First-principles data

orthorhombic GeS in Pnma / GLLB-SC (remark: doubtful) / electron effective mass: 0.34 electron masses
Al₃GaIn₂Sb₂As₄ in #8 / r2SCAN / electron effective mass: 0.07 electron masses
BaS₂ in #15 / LDA / electron effective mass: 0.36 electron masses
ordered SnS₀.₅Se₁.₅ in #6 / PBE+D3(BJ) (remark: doubtful) / electron effective mass: 0.28 electron masses
NaAgP₄Bi₂Se₁₂ in #1 / r2SCAN+rVV10 / electron effective mass: 1.03 electron masses
BiAsF10 in P4/m / PBE+D3(BJ) / electron effective mass: 1.28 electron masses
ordered Mg₀.₂₅Zn₀.₇₅I₂ in #164 / LDA / electron effective mass: 0.50 electron masses
ordered In₀.₅Ga₀.₅P in #38 / PBE / electron effective mass: 0.07 electron masses; vs experimental value: In0.5Ga0.5P (alloy, F-43m): electron mass = 0.092 m_e (film, optically detected cyclotron resonance)
HgZn₃Cd₂Mg₂Te₈ in #8 / PBE / electron effective mass: 0.08 electron masses
BiAs₂SbSe₃Te₃, sheet / revPBE / electron effective mass: 0.11 electron masses
TiPbCl₆ in #146, sheet, layer number N = 1 / LDA / electron effective mass: 3.40 electron masses
SnGe₂SiO₈ in #47 / PBE / electron effective mass: 0.22 electron masses